Computed values

Compound	Space group	Case	lab value	Theory	Calculated band gap Eg [eV]
monoclinic Mo2 S3	P2₁/m	ε_biax = -2.4% in the (100) plane	-	PBE	0.00
shandite Ni₃Sn₂S₂	-	ε_biax = +3% in the (112̄0) plane	unstrained Ni3Sn2S2 (R-3m): band gap = 0 eV (metallic, no gap)	PBE	0.00
hexagonal Mn1 Ni1 P1	P6̄2m	ε_biax = +1.6% in the (0001) plane, all other strains zero	-	PBE	0.00
tetragonal Ag2 Sr1 Zn2	I4/mmm	-	-	PBEsol	0.00
LaLuAl2O6	I-42m	+3% biaxial strain in the (001) plane	-	PBEsol0	6.29
orthorhombic O5 Ta2	Pbam	ε_biax = +1.2% in the (010) plane	unstrained O5 Ta2 (Amm2): band gap = 4.0 eV (powder, diffuse reflectance)	HSE06@PBE	4.82
α-cristobalite-like CO2	P41212	+1.5% uniaxial strain along [001]	-	HSE06@PBE	8.98
Ga2NAs	P3m1	+2.4% biaxial strain in the (0001) plane	-	HSE06	0.00
orthorhombic Hf2 K1 O6 Sc1	Amm2	under an applied pressure of 5 GPa	-	r²SCAN	3.96
trigonal Cl6 In1 Li1 Tl2	P3̄m1	-	-	PBEsol	3.46
orthorhombic Fe1 H2 Mn1 O4	Pmc2₁	under an applied pressure of 4 GPa	-	PBEsol	0.00
orthorhombic ordered InSe₀.₅S₀.₅	Pmn2₁	ε_biax = +1.6% in the (001) plane	-	PBE	1.36
wurtzite CuCl	P63mc	-	CuCl (zincblende, F-43m): band gap = 3.4 eV	PBE	0.54
rhombohedral Cd1 S2 Se2 Zn3	R3m	ε_biax = +2.4% in the (112̄0) plane, all other strains zero	-	HSE06	2.09
Y2ScAlO6	P4/mmm	-	-	SCAN	2.91
trigonal ordered Mg₀.₅Zn₀.₅O	P3m1	-	Mg0.5Zn0.5O (alloy): band gap = 4.5 eV (film)	PBEsol	1.64
LaCuOSe	P4/nmm	-1% uniaxial strain along [100]	unstrained LaCuOSe (ZrCuSiAs type, P4/nmm): band gap = 2.8 eV	PBEsol	1.43
hexagonal CdTe	P6₃mc	-	CdTe (wurtzite, P63mc): band gap = 1.53 eV (nanostructure, micro-photoluminescence)	PBE	0.82
monoclinic Re4 S3 Se4 Te1	Cm	-	-	LDA	0.00
In6PAs5	P3m1	+1.2% biaxial strain in the (0001) plane	-	HSE06	0.35
hexagonal close-packed Ni	-	ε_biax = -1.5% in the (0001) plane	unstrained Ni (phase not stated): band gap = 0 eV (a metal, no gap)	rSCAN	0.00
rhombohedral Ag1 O6 Sb1 Ti2	R3	ε_biax = -0.75% in the (0001) plane	-	PBE	2.19
tetragonal ordered Sn₀.₂Si₀.₃Ge₀.₅	I4̄m2	-	-	B3LYP	1.13
Li2AgVO4	P-6m2	on the lattice of Li2AgNbO4	-	r²SCAN	0.00
orthorhombic Hf1 O8 Ru2 Ti1	Pmm2	same cell size and shape as HfZr₂TiO₈	-	PBEsol	0.35
tetragonal Mo1 N1 Ta1	I4̄m2	-	-	PBEsol	0.00
rhombohedral Cr2 Te3	R3̄	+1.2% [0001] uniaxial strain	-	LDA	0.00
cubic Au1 I1	F4̄3m	-	-	HSE06	0.23
tetragonal Ba1 O4 V1 Zn1	I4mm	under an applied pressure of 2.5 GPa	-	LDA	0.00
rock-salt BaTe	Fm3̄m	-1.5% [111] uniaxial strain	-	GW (G0W0 from PBE)	2.48
tetragonal Ba2 Nb1 O6 Ti1	P4/mmm	same cell size and shape as Sr₂TiNbO₆	-	LDA	0.00
hexagonal Ga1 In1 S1 Se1	P6̄m2	under an applied pressure of 4 GPa	-	LDA	0.55